Calculated properties

formula & symmetry & system & theory & remark & result & measured \\
\hline
EuFe$_{2}$Si$_{2}$ & No. 139 & barium substitutional on europium ($\mathrm{Ba_{Eu}}$), 1 in every 5 substituted & PBEsol & - & cell length a 3.965 angstrom; unit cell dimension c 9.885 angstrom; mean dopant-site bond length (CN = 16) 3.170 angstrom; volumetric strain based on volume per atom 3.279 % & - \\
SrCaAg$_{2}$As$_{2}$ & No. 164 & - & PET-OMAD-S (machine-learned potential) & - & compression modulus 55 GPa & - \\
RuPt & No. 166 & - & PBEsol & - & volume 14 Å³/atom & - \\
aluminum niobate (AlNbO$_{4}$) & No. 109 & mercury substitutional on aluminum ($\mathrm{Hg_{Al}}$), 1 in every 6 substituted & HSE06 & doubtful: a missing or small moment may come from starting with too little spin, or none & calculated energy separation between the highest filled and lowest empty states 0.000 eV & - \\
Nb$_{5}$Mo$_{4}$Ru & No. 123 & (110) surface plane, 4.5 Å thick film & r2SCAN & doubtful & density of electronic states g(E) within roughly 0.2 eV on either side of the Fermi level 1.335 states/eV per atom & - \\
Zr$_{5}$InPb$_{3}$ & No. 193 & scandium substitutional on zirconium ($\mathrm{Sc_{Zr}}$) (7-fold site), 1 in every 20 substituted & HSE06 & - & substitution energy -0.1 eV & - \\
Ge$_{6}$Si$_{5}$C & No. 6 & aluminum substitutional on silicon ($\mathrm{Al_{Si}}$) (site 2 of 5), 1 in every 10 substituted & PET-MAD-S 1.6 (machine-learned potential) & - & substitution energy 0.6 eV & - \\
CuHg$_{2}$BSe$_{4}$ & No. 82 & gallium substitutional on boron ($\mathrm{Ga_{B}}$), 1 in every 5 substituted & N12 & - & substitution energy -1.3 eV & - \\
YTiNO$_{2}$ & No. 24 & neutral interstitial oxygen ($\mathrm{O_{i}}$), calculated in a cell of 40 atoms & GW (G0W0 from HSE06) & - & calculated maximum bandgap in the neighbourhood of the Fermi energy 2.312 eV; calculated energy separation between the highest filled and lowest empty states 2.312 eV & - \\
Ta$_{3}$Mn & No. 223 & tungsten substitutional on tantalum ($\mathrm{W_{Ta}}$), 1 in every 24 substituted & r2SCAN & - & density of electronic states g(E) within roughly 0.4 eV on either side of the Fermi level 0.962 states/eV per atom & - \\
cubic zirconium vanadate & No. 205 & lutetium substitutional on zirconium ($\mathrm{Lu_{Zr}}$), 1 in every 4 substituted & r2SCAN & - & cell length a 8.972 angstrom; mean dopant-site bond length (CN = 6) 2.186 angstrom; volumetric strain based on volume per atom 1.982 % & - \\
MnHfAs$_{2}$O$_{8}$ & No. 119 & neutral missing oxygen atom ($\mathrm{v_{O}}$) (3-fold site), 36 atoms per supercell, pure elements as reference & r2SCAN+rVV10 & not the ground state & defect formation enthalpy ΔH$_{f}$ 2.6 eV & - \\
Y$_{8}$GeP$_{3}$Te$_{4}$ & No. 166 & neutral interstitial tellurium ($\mathrm{Te_{i}}$), 32 atoms per supercell, pure elements as reference & LDA & doubtful: it includes the strain energy of another functional's geometry & defect formation enthalpy ΔH$_{f}$ 1.7 eV & - \\
potassium hexahydridosilicate (K$_{2}$SiH$_{6}$) & No. 164 & - & PET-OMAD-S (machine-learned potential) & - & elastic stiffness coefficient c$_{44}$ 12.29 GPa; Poisson's ratio from the Hill-averaged bulk and shear moduli 0.192; speed of sound (longitudinal, polycrystalline) 4.757 km s⁻¹; speed of sound (shear waves, polycrystal) 2.937 km s⁻¹; Debye temperature Θ$_{D}$ from the average sound velocity 422.9 K & - \\
AlTiSr$_2$O$_6$ & Fm-3m, #225 & substitutional Ba impurity at the Sr site (BaSr), 1 of 8 replaced & PBEsol & - & substitution energy 0.4 eV & - \\
SrAl$_{2}$P$_{2}$ & No. 194 & gallium substitutional on aluminum ($\mathrm{Ga_{Al}}$), 1 in every 12 substituted & r2SCAN & - & cell length a 3.902 angstrom; unit cell dimension c 17.24 angstrom; mean dopant-site bond length (CN = 4) 2.485 angstrom; volumetric strain based on volume per atom -0.151 % & - \\
TaRuO$_{4}$ & No. 109 & - & LDA & - & density of electronic states g(E) within roughly 0.4 eV on either side of the Fermi level 0.415 states/eV per atom; spin polarization near the Fermi level -5.53 %; maximum atom-resolved spin moment 0.396 μ_B & - \\
TiNb & No. 129 & (110) surface plane, 4.6 Å thick film & PBEsol & - & density of electronic states g(E) within roughly 0.2 eV on either side of the Fermi level 1.354 states/eV per atom & - \\
Rb$_{2}$MnCl$_{5}$Br & No. 107 & neutral missing manganese atom ($\mathrm{v_{Mn}}$), calculated in a cell of 36 atoms & r2SCAN & - & total spin moment per cell 9 μ_B; maximum atom-resolved spin moment 3.141 μ_B & - \\
LaCu$_{6}$In$_{6}$ & No. 12 & manganese substitutional on copper ($\mathrm{Mn_{Cu}}$) (site 1 of 2), 1 in every 12 substituted & r2SCAN & - & cell length a 10.75 angstrom; unit-cell edge length b 9.353 angstrom; unit cell dimension c 5.460 angstrom; mean dopant-site bond length (CN = 10) 2.829 angstrom; volumetric strain based on volume per atom 1.190 % & - \\
TaMoO$_{4}$ & No. 109 & (110) surface plane, 4.9 Å thick film & r2SCAN & - & average nearest-neighbor distance ⟨d$_{NN}$⟩ 1.899 angstrom; extent of the slab's atomic coordinates along the surface normal 4.522 angstrom; shortest interatomic contact 1.828 angstrom & - \\
SrHgO$_{2}$ & - & (11$\bar{2}$0)-oriented film, ≈12 Å thick, Hg → Cd substitution at the outermost Hg sites & PBEsol & - & valence band maximum below the vacuum level 4.5 eV & - \\
Pd$_{4}$Ge & No. 65 & - & HSE06 & - & density of electronic states g(E) within roughly 0.4 eV on either side of the Fermi level 0.305 states/eV per atom & - \\
Cr$_{4}$SnS$_{8}$ & No. 216 & (001) surface plane, 5.0 Å thick film & PBEsol & - & density of electronic states g(E) within roughly 0.2 eV on either side of the Fermi level 0.556 states/eV per atom; spin polarization near the Fermi level 82.39 %; maximum atom-resolved spin moment 2.605 μ_B & - \\
Cd$_{5}$S$_{3}$SeTe & No. 44 & (010) surface plane, 4.3 Å thick film & LDA & - & calculated minimum direct band gap 1.511 eV & - \\
BeZnGe$_{2}$As$_{4}$ & No. 121 & - & PET-MAD-S 1.6 (machine-learned potential) & - & Voigt–Reuss–Hill shear modulus 45.53 GPa; E$_{Hill}$ 111.5 GPa; elastic stiffness coefficient c$_{11}$ 111.7 GPa; elastic stiffness coefficient c$_{12}$ 45.32 GPa; elastic stiffness coefficient c$_{13}$ 46.53 GPa; elastic stiffness coefficient c$_{33}$ 107.3 GPa & - \\
PtSTe & No. 8 & - & r2SCAN+D3(BJ) & - & Te–neighbour distance averaged over the 3 closest atoms 2.666 angstrom & - \\
In$_{4}$Al$_{4}$S$_{7}$I & No. 1 & intermediate pair configuration & PBEsol & doubtful: the reference from which the result counts may be unsound & pair interaction energy (negative = attractive) 0.725 eV & - \\
Rb2OsF6 & Fm-3m & (110) surface, 12.2 Å film & r2SCAN+D3(BJ)-ATM & - & electron affinity χ 4.3 eV & - \\
Ag$_{3}$CuZn$_{12}$ & No. 123 & cadmium substitutional on zinc ($\mathrm{Cd_{Zn}}$) (site 2 of 5), dopant: Cd, 4.17% & r2SCAN & - & density of electronic states g(E) within roughly 0.4 eV on either side of the Fermi level 0.270 states/eV per atom & - \\
L12 TaRh$_{3}$ & No. 221 & - & PBEsol & - & volume 14 Å³/atom & volume 14.38 Å³/atom (diffraction) \\
TaNbC$_{2}$ & No. 157 & neutral interstitial niobium ($\mathrm{Nb_{i}}$), 36 atoms per supercell, pure elements as reference & LDA & doubtful: it includes the strain energy of another functional's geometry & defect formation enthalpy ΔH$_{f}$ -0.3 eV & - \\